DFT results

ZrSiTe (P4/nmm) | MACE-MPA-0 (machine-learned potential) | bulk modulus 39 GPa [expt.: bulk modulus 40.9 GPa (single crystal, high-pressure single-crystal X-ray diffraction)]
Co4TiZrSi4 (C2/m) | PET-OMat-S (machine-learned potential) | bulk modulus 173 GPa
MgMnTe2 (P-4m2) | PET-OMat-S (machine-learned potential) | bulk modulus 37 GPa
NiRuZrSi2 (I-4m2) | PET-OMat-S (machine-learned potential) | bulk modulus 174 GPa
Ti (P6/mmm) | PET-MAD-S 1.6 (machine-learned potential) | bulk modulus 103 GPa [expt.: bulk modulus 138 GPa (ω)]
B20 PtAl (P213) | PET-OMat-S (machine-learned potential) | bulk modulus 183 GPa
Sn2Cs2Cl5Br (Cmmm) | PET-OMAD-S (machine-learned potential) | bulk modulus 24 GPa
HfZrVN3 (P3m1) | SevenNet-l3i5 (machine-learned potential) | bulk modulus 226 GPa
TaCrMo2P4 (Pmm2) | PET-OMat-S (machine-learned potential) | bulk modulus 199 GPa
wurtzite GaN (P63mc) | LDA | bulk modulus 199 GPa [expt.: bulk modulus 194 GPa (hexagonal, Voigt average of measured single-crystal stiffnesses)]
Nb2ZrCN2 (P-3m1) | MACE-MPA-0 (machine-learned potential) | bulk modulus 269 GPa
Ba2GeMoO6 (P4/mmm) | GGA-PBE | bulk modulus 111 GPa
TiHfCuP3 (Pmm2) | PET-OMat-S (machine-learned potential) | bulk modulus 120 GPa
GeTe (P63/mmc) | optB88-vdW | bulk modulus 47 GPa [expt.: GeTe (R3m): bulk modulus 36.7 GPa (resonant ultrasound spectroscopy at room temperature)]
CaF2-type Al2Pt | LDA | bulk modulus 134 GPa
Ag5PdSn2 (Pmm2) | PET-OMAD-S (machine-learned potential) | bulk modulus 106 GPa